DFT results

Q: What does DFT (PBEsol) give for Mg substituting for V in V2CS (P63/mmc) (1 in 16)?
A: The average DOS within approximately ±0.4 eV of the Fermi level is 0.647 states/eV per atom.

Task: estimate the DFT (r2SCAN) result for the (100) surface plane of Ca1 In2 Pd4 (P42/mnm) (thickness t = 3.9 Å).
Answer: work function φ 4.17 eV

Task: estimate the DFT (r2SCAN) result for substitutional Au on the Hg site in Cd2 Hg1 Mg3 S6 (P3m1) (1 out of 4).
Answer: lattice parameter a 4.084 Å, c 19.94 Å, average distance from the dopant site to its 4 nearest neighbors 2.503 Å and volumetric strain based on volume per atom -0.604 %

Q: What does DFT (r2SCAN) give for Co1 Rh8 (I4/mmm) (remark: not the ground state)?
A: The average DOS within approximately ±0.2 eV of the Fermi level is 1.358 states/eV per atom, the degree of spin polarisation around EF is 17.75 % and the largest single-site spin moment (m_max) is 1.973 μ_B.

Q: What does rev-vdW-DF2 give for a neutral In interstitial in SrIn5 (F-43m) (24-atom cell, In-rich) (remark: doubtful: it includes the strain energy of another functional's geometry)?
A: The defect formation energy is 0.22 eV.

Task: estimate the DFT (r2SCAN) result for Ag2 Cr1 Ga1 O4 (C2/m).
Answer: calculated widest gap in the density of states around EF 1.170 eV and calculated HOMO-LUMO gap 1.170 eV

Q: What does BEEF-vdW give for substitutional P on the B site (site 1 of 2) in B6 Cr1 Ta2 (P6/mmm) (1 out of 24) (remark: doubtful: it includes the strain energy of another functional's geometry)?
A: The ΔE_sub is 4.33 eV.

Q: What does OFR2 give for a neutral Ca-site vacancy in Ca2 Pt6 Si3 (P31m) (33-atom host supercell)?
A: The average DOS within approximately ±0.4 eV of the Fermi level is 0.406 states/eV per atom.

Q: What does MACE-MPA-0 (machine-learned potential) give for the (101) surface plane of Ga2 Mg1 Te4 (I-42m) (thickness t = 16.1 Å)?
A: The surface formation energy is 0.23 J/m².

Task: estimate the GAM result for neutral H in an interstitial position in Al1 O1 Zr3 (Cmcm) (30-atom supercell, elemental reference states) (remark: doubtful: it includes the strain energy of another functional's geometry).
Answer: defect formation energy -0.11 eV

Q: What does r²SCAN+SOC give for the (001) surface plane of Al8 Ir2 Rh1 (Immm) (thickness t = 5.7 Å)?
A: The average DOS within approximately ±0.2 eV of the Fermi level is 0.332 states/eV per atom.

Task: estimate the DFT (r2SCAN) result for the (0001) surface plane of Fe9 Pd2 Pt1 (P-3m1) (thickness t = 12.7 Å).
Answer: calculated VBM–CBM gap 0.00 eV

Task: estimate the DFT (PBEsol) result for the (0001) surface of Ru2Co5 (R-3m) (14.2 Å film).
Answer: surface formation energy 2.72 J/m²

Task: estimate the DFT (r2SCAN) result for the (001) surface of ScPdSi (Pnma) (7.5 Å film).
Answer: average DOS within approximately ±0.2 eV of the Fermi level 0.781 states/eV per atom

Q: What does mBEEF give for As1 Mg2 Ni3 (P63/mmc)?
A: The average DOS within approximately ±0.4 eV of the Fermi level is 0.474 states/eV per atom.

Q: What does r²SCAN+D3(BJ) give for substitutional Cd on the Ti site (site 2 of 2) in Al3 Ti1 (I4/mmm) (dopant: Cd, 12.5%)?
A: The average DOS within approximately ±0.4 eV of the Fermi level is 0.328 states/eV per atom.

Task: estimate the hybrid DFT (HSE06) result for neutral antisite Cu on the Cd sublattice in Cd1 Cu2 Ge1 S4 (I-42m) (32-atom host supercell).
Answer: calculated widest gap in the density of states around EF 1.556 eV and calculated HOMO-LUMO gap 0.000 eV
When undoped Cd1 Cu2 Ge1 S4 (orthorhombic wurtzite-like, Pmn21) is measured, the band gap is 2.05 eV (quoted from earlier experiment).

Q: What does DFT (PBEsol) give for the (11-20) surface of Ba2PtPdGa6 (R-3m) (9.8 Å film) (remark: doubtful: the cell's symmetry or starting geometry may have kept it from a lower structure)?
A: The surface formation energy is 0.87 J/m².

Q: What does DFT (r2SCAN) give for infinite-layer SrCuO2 (P4/mmm)?
A: The average DOS within approximately ±0.4 eV of the Fermi level is 0.174 states/eV per atom.

Task: estimate the PET-MAD-S 1.6 (machine-learned potential) result for Al2B6P2Sb5As (Cm).
Answer: vt (polycrystal) 3.477 km/s and θD from the mean sound velocity 436.1 K

Task: estimate the HSEsol result for the (010) surface plane of Ga1 Ni4 Ta1 (C2/m) (thickness t = 11.7 Å).
Answer: work function φ 4.73 eV

Q: What does DFT (PBEsol) give for a (010) thin film of In1 Pt5 (t ≈ 12 Å, outermost Pt atoms replaced with Ag)?
A: The work function φ is 4.34 eV.

Task: estimate the r²SCAN+SOC result for W substituting for Nb in Nb3Rh (Pm-3n) (8.33% W).
Answer: average DOS within approximately ±0.4 eV of the Fermi level 0.855 states/eV per atom

Q: What does DFT (PBEsol) give for a neutral N-site vacancy (site 2 of 6) in N6 Nb1 Ti3 Zr2 (Pmm2) (48-atom host supercell)?
A: The average DOS within approximately ±0.4 eV of the Fermi level is 0.405 states/eV per atom.

Q: What does r²SCAN+rVV10 give for substitutional Fe on the Cu site in Al5 Cu1 Ir4 (P4/mmm) (1 out of 4) (remark: doubtful)?
A: The ΔE_sub is -0.23 eV.

Task: estimate the BEEF-vdW result for the (110) surface of Hf3Mn2Pd (P4/mmm) (9.0 Å film) (remark: doubtful: the cells may differ in a second way, such as a distortion that only some of them made, so their differences needn't come from the stated change).
Answer: magnetic moment 0.65 μ_B/atom

Q: What does mBEEF give for substitutional vanadium on the Nb site (6-fold site) in Al1 C3 Nb2 Ti1 (R3m) (1 out of 8)?
A: The average DOS within approximately ±0.4 eV of the Fermi level is 0.432 states/eV per atom.

Q: What does rVV10 give for a sheet of AsSe2 (C2/m) (2 layers)?
A: The cleaving energy is 0.47 J/m².

Q: What does BLYP give for substitutional Ti on the vanadium site in B6 Mo1 V2 (P6/mmm) (1 out of 6) (remark: doubtful: it includes the strain energy of another functional's geometry)?
A: The ΔE_sub is -1.11 eV.

Task: estimate the DFT (PBEsol) result for Ag1 Br6 Mn1 Sn1 Tl1 (R3).
Answer: average volume per atom 29.8 Å³ per atom

Q: What does rVV10 give for 1T-VSe2 (P-3m1)?
A: The lattice parameter a is 3.415 Å and the c is 6.175 Å.
In the lab, VSe2 (P-3m1) shows a = 3.355, c = 6.134 Å (CdI2 type).

Task: estimate the DFT (PBEsol) result for the (110) surface plane of Fe5 Ni1 Pt4 (Pmmm) (thickness t = 6.5 Å).
Answer: average nearest-neighbour interatomic distance 2.544 Å, extent of the slab's atomic coordinates along the surface normal 4.317 Å and shortest interatomic contact 2.433 Å